* ordered Sn0.2Si0.8C in P3m1: PET-OMAD-S (machine-learned potential) G_VRH 142.0 GPa, Hill-averaged Young's modulus 341.6 GPa, second-order elastic constant C11 400.0 GPa, second-order elastic constant C12 100.4 GPa, second-order elastic constant C13 64.46 GPa, second-order elastic constant C33 467.9 GPa
* Ge3Si in P3m1: r2SCAN E_f 0.03 eV per atom
* zinc-blende CdTe: HSE06@PBE calculated band gap Eg 1.26 eV; vs measured: band gap = 1.49 eV (300 K)
* InGa2As3 in Imm2, +3% uniaxial strain parallel to [001]: SevenNet-0 (machine-learned potential) (remark: without LO-TO splitting) highest optical phonon frequency at Γ 213 1/cm
* AsF5 in I4/m, +1.6% biaxial strain in (001), no Poisson relaxation: SevenNet-0+D3(BJ) (machine-learned potential) E(ε) − E(0) 0.409 meV/atom, mean in-plane stress (negative in compression) 0.243 GPa
* InTaO4 in P-4m2: PBEsol calculated density 8.928 g/cc, mean NN distance 2.026 Å, lattice parameter a 3.510 Å, lattice parameter c 5.432 Å, Ta-site bond length averaged over the 4 nearest neighbours 1.959 Å
* W2Mo2S3Se5 in P3m1, at 4 GPa: PBE+D3(BJ) volumetric strain -5.824 %
* SrPd2AsBi in I4mm: PBEsol V/N 22.4 Å³ per atom
* InCuSnBi in P3m1: WC near-Fermi-level density of states (DOS, window half-width ≈ 0.2 eV) 0.511 states/eV per atom
* eta-Hf3N2 in R-3m: LAK near-Fermi-level density of states (DOS, window half-width ≈ 0.2 eV) 0.238 states/eV per atom
* Sn3S5Se in P3m1, -1% uniaxial strain parallel to [11-20]: PBE+D3 V/N 23.8 Å³ per atom
* rock-salt PbTe in Fm-3m: PET-OMat-S (machine-learned potential) V/N 35.5 Å³ per atom; vs measured: volume = 33.36 Å³/atom (120 K, diffraction)
* MoWTe4 in P-6m2: rVV10 G_VRH 27.80 GPa, Hill-averaged Young's modulus 67.86 GPa, second-order elastic constant C11 117.4 GPa, second-order elastic constant C12 28.57 GPa, second-order elastic constant C13 14.23 GPa
* ordered Ge0.375Si0.625 in Cmm2, -1.6% uniaxial strain parallel to [010]: MACE-MPA-0 (machine-learned potential) E(ε) − E(0) 2.079 meV/atom, σ (uniaxial, tension positive) -1.946 GPa
* LiGaS2 in R3m: PBE CBM effective mass 0.20 m_e
* Sr2ZrNbO6 in P4/mmm, started as P4mm: MACE-MPA-0 (machine-learned potential) relative energy E_rel (reference: P4/mmm structure) -1.21 meV/atom
* Bi3SbTe6, freestanding sheet, biaxial in-plane strain ε = -1.5%: PBE+D3(BJ) calculated band gap Eg 0.98 eV
* Lu6AuHg in Pm-3: PBE calculated band gap Eg 0.00 eV
* FeS in P63/mmc: PBE near-Fermi-level density of states (DOS, window half-width ≈ 0.2 eV) 1.052 states/eV per atom, Fermi velocity averaged over the Fermi surface 2.656 10⁵ m/s
* PTaO4 in Cmmm, +2% uniaxial strain parallel to [010]: HSE06 calculated band gap Eg 0.00 eV
* PtS2 in P-3m1, under biaxial strain of +1% in the (0001) plane: PBE+D3(BJ) lowest q = 0 optical phonon frequency ν_opt (minus sign if imaginary) 289.3 1/cm
* PdNi3Ge2Si2 in Pm, -3% axial strain along [100] at fixed cross-section: PBEsol calculated band gap Eg 0.00 eV
* Fe5ZnO8 in F-43m: SevenNet-l3i5 (machine-learned potential) V/N 11.3 Å³ per atom
* BiOF in Fddd: LDA V/N 15.1 Å³ per atom; vs measured: BiOF (P4/nmm): volume = 14.66 Å³/atom (diffraction)
* WNbS2Se2 in P3m1: PBE+D3(BJ) near-Fermi-level density of states (DOS, window half-width ≈ 0.2 eV) 0.465 states/eV per atom, G_VRH 33.28 GPa, Hill-averaged Young's modulus 83.79 GPa, second-order elastic constant C11 190.5 GPa, second-order elastic constant C12 49.33 GPa, second-order elastic constant C13 11.54 GPa
* Li8WO6 in R-3, +3% biaxial strain in the (0001) plane: PBEsol lattice parameter a 5.531 Å, lattice parameter c 14.96 Å, calculated density 4.216 g/cc, mean NN distance 1.957 Å, d_min(Li–first shell) 1.914 Å, longest Li bond length in the first coordination shell 2.556 Å
* Ge2BiSb3Te8 in Cm, at 1 GPa: PBEsol V/N 28.8 Å³ per atom
* ordered InSe0.5S0.5 in P3m1, under 6 GPa: PET-OMAD-S+D3(BJ) (machine-learned potential) lowest q = 0 optical phonon frequency ν_opt (minus sign if imaginary) 24.92 1/cm
* YGaAlN3 in Imm2, +0.8% biaxial strain in the (001) plane: PBEsol E(ε) − E(0) 1.796 meV/atom, mean in-plane stress (negative in compression) 3.416 GPa
* Cu7GeO8 in Cm: rev-vdW-DF2 calculated density 6.051 g/cc, mean NN distance 1.945 Å, lattice parameter a 5.607 Å, unit-cell edge length b 3.821 Å, lattice parameter c 16.75 Å, β angle of the conventional unit cell 99.26 degrees
* MgCu2O4 in R3m: PBE calculated band gap Eg 0.00 eV
* Si4C3Ge in P3m1: rev-vdW-DF2 lattice parameter a 3.046 Å, lattice parameter c 13.37 Å, calculated density 3.416 g/cc, mean NN distance 1.957 Å